Formula & Symmetry & System & Functional & Calculated Eg (direct) [eV] & lab value \\
\hline
ordered Cd₀.₅Zn₀.₅Te & P3m1 & - & GGA-PBEsol & 0.721 & - \\
CsRbI2 & P4/mmm & - & HSE & 4.617 & - \\
SnCO₄ & P2₁ & - & PBE+D3 & 1.715 & - \\
rutile-type ZrO2 & P42/mnm & +1% biaxial strain in the (001) plane & HSE06@PBE & 5.605 & unstrained ZrO2 (monoclinic, P21/c): smallest direct gap 5.3 eV (electron energy loss spectroscopy) \\
In3GaN4 & Pm & - & HSE03 & 0.868 & - \\
ordered Ge₀.₂₅Si₀.₇₅O₂ & C2/m & under biaxial strain of +0.5% in the (100) plane & HSE06@PBE & 5.814 & - \\
BTO & Pm-3m & in the unit cell of PbTiO₃ & GGA-PBEsol & 1.891 & unstrained BaTiO3 (Pm-3m): band gap 3.41 eV (thermal gap from high-temperature equilibrium conductivity (above 600 C), conductivity minimum vs PO2) \\
HgMg2SeTe2 & P3m1 & -1.2% biaxial strain in the (0001) plane & r²SCAN & 0.957 & - \\